At the rVV10 level, PdSeS (space group Pca2_1, no. 29) (remark: without LO-TO splitting) shows a maximum zone-center phonon frequency (no LO-TO splitting) of 347 cm⁻¹.
According to DFT-PBEsol, CaMg2Sb2 (space group P-3m1, no. 164) ((10-10) in-plane biaxial strain of +2.4%, no out-of-plane cell relaxation) has a calculated energy band gap of 0.71 eV.
According to DFT-r2SCAN, hcp rhenium (under 5 GPa) has a ΔV/V of -1.211 %.
According to PET-OMat-S (machine-learned potential), SrMnSbF (space group P4/nmm, no. 129) (+1.5% (001) biaxial strain) (remark: doubtful: it relaxed to a cell whose proportions differ from the given one's by over 8%) has a strain energy of 3.373 meV/atom and a mean in-plane stress (negative in compression) of 1.393 GPa.
At the Tersoff (force field) level, 4H-germanium (strained +3.6% in shear between [1-100] and [11-20]) shows a strain energy of 5.337 meV/atom and a shear component of the stress tensor of 2.080 GPa.
At the DFT-PBE level, TaNb2VO10 (space group Amm2) (remark: doubtful: it includes the strain energy of another functional's geometry) shows a formation enthalpy of -2.56 eV per atom.
According to DFT (LDA), 3R graphite (carbon) (+1.5% (0001) biaxial strain) (remark: doubtful: the pseudopotential, basis or grid may have caused an error) has an atomic volume of 8.6 Å^3/atom. As measured, unstrained C (R-3m) has a volume of 8.74 Å³/atom (diffraction).
At the DFT (LDA) level, MoSi3C4 (space group P3m1) (+1.5% shear strain between [11-20] and [1-100]) shows a density of electronic states g(E) within roughly 0.2 eV on either side of the Fermi level of 0.257 states/eV per atom.
According to MS2, V3BiSb (space group R-3m) (+1% biaxial strain in the (0001) plane) has a density of electronic states g(E) within roughly 0.2 eV on either side of the Fermi level of 1.008 states/eV per atom.
According to DFT-PBEsol, Sr2ZrHfO6 (space group I4/m) has a density ρ of 6.605 g/cc, a nearest-neighbor distance averaged over all atoms of 2.175 Å, a unit-cell edge length a of 5.726 Å, a cell length c of 8.297 Å and a minimum nearest-neighbour distance for Zr of 2.081 Å.
At the DFT-PBE level, HfTaCSi (space group R3m, no. 160) (remark: doubtful: it includes the strain energy of another functional's geometry) shows a formation enthalpy of -0.60 eV per atom.
According to PET-OMat-S (machine-learned potential), GaSbSTe2 (space group R3m, no. 160) has a formation enthalpy of -0.02 eV per atom.
According to rev-vdW-DF2, NbWSe3Te (space group P3m1) (-1% biaxial strain in the (0001) plane) has an atomic volume of 22.0 Å^3/atom.
At the DFT-PBE level, Ta2O5 (tantalum pentoxide) (space group Pmm2, no. 25) (strained +2.25% in shear between [001] and [100]) shows a harmonic average of the effective mass of holes over crystal directions of 1.887 mₑ, a strain energy of 1.437 meV/atom and a shear component of the stress tensor of 1.593 GPa.
According to GW (G0W0@PBE), InScN2 (space group P3m1) (at 6 GPa) has a calculated Eg (direct) of 2.302 eV.
At the HSE06@PBE level, CsI (space group Fm-3m) shows a calculated Eg (direct) of 4.942 eV. In the lab, CsI (Pm-3m) shows a band gap of 6.2 eV.
At the DFT-PBEsol level, an isolated sheet of PbO (lead(II) oxide) shows a VBM depth below vacuum of 4.69 eV.
At the PBE+D3(BJ) level, monoclinic H2CdO2 shows an atomic volume of 10.1 Å^3/atom. As measured, it has a volume of 9.85 Å³/atom (diffraction).
At the DFT-PBE level, Ba2SrHfTi2O9 (space group Cmmm, no. 65) (+1% (001) biaxial strain) shows an atomic volume of 13.6 Å^3/atom.
According to DFT-PBEsol, ZrTiSi2 (space group Pmmn, no. 59) (under 8 GPa) has a calculated energy band gap of 0.00 eV.
At the DFT (LDA) level, PtSi (platinum silicide) (space group P2_13, no. 198) (remark: doubtful: it includes the strain energy of another functional's geometry) shows a formation enthalpy of -0.50 eV per atom. In the lab, PtSi (Pnma) shows a formation enthalpy of -120 kJ/mol (298.15 K).
According to DFT-PBEsol, MgCdGa4O8 (space group F-43m, no. 216) (uniaxially strained by +2% along [110]) (remark: doubtful) has a harmonic average of the effective mass of holes over crystal directions of 1.042 mₑ.
At the PET-MAD-S 1.6 (machine-learned potential) level, PdSi (palladium monosilicide) (space group P2_13, no. 198) shows an atomic volume of 14.2 Å^3/atom. Experimentally, PdSi (Pnma) has a volume of 14.51 Å³/atom (diffraction).
According to DFT-r2SCAN, Cr2FeRuN (space group P4/mmm, no. 123) has a formation enthalpy of 0.10 eV per atom.